Simulation summary

| compound | symmetry | case | measured | theory | remark | result |
|---|---|---|---|---|---|---|
| rhombohedral Sc₂TeS | No. 160 | - | - | r²SCAN | - | magnetic moment per atom 0.00 μB/atom |
| InGa₃N₄(010) [wurtzite (11-20)] deposited on Ca₃Ti₂O₇(100), coincidence cell 2 | - | - | - | r2SCAN+rVV10 with HSE06 band edges | - | valence band offset of the film with respect to the substrate 2.44 eV; conduction band offset of the film with respect to the substrate 0.592 eV |
| tetragonal CaPt₄Ga₂ | No. 139 | - | - | r²SCAN | - | magnetic moment per atom 0.00 μB/atom |
| Sb(0001)/Ti₂AlN(0001) | - | - | - | r2SCAN+rVV10 | - | ideal work of separation (W_sep) 2.47 J m-2; minimum atom–atom distance between film and substrate 2.67 Å; contact potential -0.322 eV |
| cubic CdS(110) contacted by Hf₅Te₄(100) | - | - | - | r2SCAN+rVV10 with HSE06 band edges | this method failed a lab check: a barrier's change between two metals on one substrate | electron Schottky barrier 0.0395 eV; hole Schottky barrier 2.07 eV |
| AlP₁₋ₓSbₓ (x = 0.75)/GaSb, pseudomorphic on GaSb(001) | - | - | - | HSE06 + SOC | - | conduction band offset of the second layer with respect to the first layer -0.0678 eV; valence band offset of the first layer with respect to the second layer -0.531 eV; computed band gap of the first layer 1.19 eV; computed band gap of the second layer 0.589 eV |
| Fm-3m NiSi2(111) on P63/mmc Tb(0001) | - | - | - | r2SCAN+rVV10 | - | ideal work of separation (W_sep) 3.47 J m-2; minimum atom–atom distance between film and substrate 2.68 Å; contact potential 1.28 eV |
| zinc-blende BN(100) contacted by Ti₂AlC(0001), coincidence cell 2 | - | - | - | r2SCAN+rVV10 with HSE06 band edges | this method failed a lab check: a barrier's change between two metals on one substrate | electron Schottky barrier 2.47 eV; hole Schottky barrier 3.32 eV |
| BaMg₂P₂(0001)/SnO₂(101) | - | - | - | r2SCAN+rVV10 | - | ideal work of separation (W_sep) 1.61 J m-2; minimum atom–atom distance between film and substrate 1.93 Å; interface dipole potential -2.17 eV |
| cubic Fe | No. 229 | without spin polarization | Fe (Im-3m): volume 11.64 Å³/atom (10 K, diffraction) | r²SCAN | - | volume 10.1 Å³/atom |
| InₓGa₁₋ₓN (x = 0.25)/AlₓGa₁₋ₓN (x = 0.375), pseudomorphic on ZnO(0001) | - | - | - | HSE06 + SOC | this method failed a lab check: barrier for holes | valence band offset of the first layer with respect to the second layer 0.351 eV |
| Cd₂SeTe(110)–VSi₂ interface | - | - | - | r²SCAN | - | interfacial energy σ 1.62 J m-2 |
| P42/mnm RuO2(101) on P-3m1 Pr2O2Se(0001), fit 2 | - | - | - | r2SCAN+rVV10 | this method failed a lab check: work of separation | ideal work of separation (W_sep) 1.45 J m-2 |
| Hf₃Pd electrode on a-ZrO₂ | - | - | - | r²SCAN | a learned potential made the glass | separated-electrode WF 3.61 eV; unrelaxed work of separation 4.16 J m-2 |
| monolayer phosphorene stacked on monolayer Cu₂WS₄ | - | - | - | r2SCAN+rVV10 with HSE06 band edges | - | conduction band offset of the top layer with respect to the bottom layer 0.0164 eV |
| YNiSb(110) deposited on SiC(110) [F-43m] | - | - | - | r2SCAN+rVV10 with HSE06 band edges | - | valence band offset of the film with respect to the substrate 1.46 eV; conduction band offset of the film with respect to the substrate -0.364 eV |